{"formula": "CuInSe₂ (copper indium selenide)", "sg": "P4̄m2, #115", "case": "at 2 GPa", "xc": "PBEsol", "bulk modulus B_0 [GPa]": 73, "lab value": "CuInSe2 (I-42d) at ambient pressure: bulk modulus = 72 GPa (X-ray diffraction in a diamond anvil cell)"}
{"formula": "TiTaNbRu₉", "sg": "P4mm, #99", "xc": "MACE-MPA-0 (machine-learned potential)", "bulk modulus B_0 [GPa]": 246}